Calculated properties

(110)-oriented AgAl2Br8 surface in C2/m by the study of adsorption in HSE06 (starting from r2SCAN+rVV10's structures) → HSE06 adsorption energy of CO -0.01 eV
(013)-oriented Mn4GeP surface in Pnma by DFT-r2SCAN → work function Φ 3.98 eV
MnGa3O6 in P-1 by DFT-HSE06 → theoretical direct band gap 3.24 eV
(11-20)-oriented LiGe10MoTe8Se4 surface in P3m1 by r2SCAN+rVV10 → specific surface energy 0.52 J/m²
Sn9Te8 in P4/m by r2SCAN+rVV10 → B0 25 GPa
CrB-type ScSi, reaction: uptake_O2 by the RPA on a reaction (on r2SCAN's orbitals, with some energies from r2SCAN) (remark: with the correction of another form of a product) → energy released by reactive uptake of O2 in the random-phase approximation 10.79 eV per molecule
NbB in Pnma by DFT-r2SCAN → average volume per atom 11.4 A^3/atom; vs measured: NbB (Cmcm): volume = 11.39 Å³/atom (diffraction)
NdMoN3 in R3c, neutral N vacancy, N-rich by DFT-r2SCAN → ΔEf 1.24 eV
Mn2Fe2Rh5Hg3 in I-4m2 by DFT-r2SCAN (remark: the magnetic order is undecided) → magnetization M 0.00 μ_B/atom
orthorhombic BiSbSe3 by r2SCAN+D4 → average volume per atom 28.3 A^3/atom
(02-21)-oriented Ca2BiTaO6 surface in R3 by DFT-r2SCAN (remark: perhaps lowered by a distortion) → specific surface energy 1.06 J/m²
V4Si5As3 in P4mm by DFT-r2SCAN → mass density 5.60 g/cm3, energy relative to competing phases 51 meV atom⁻¹, atomisation energy per atom 4.63 eV/atom, density of states at the Fermi level 0.35 per eV per atom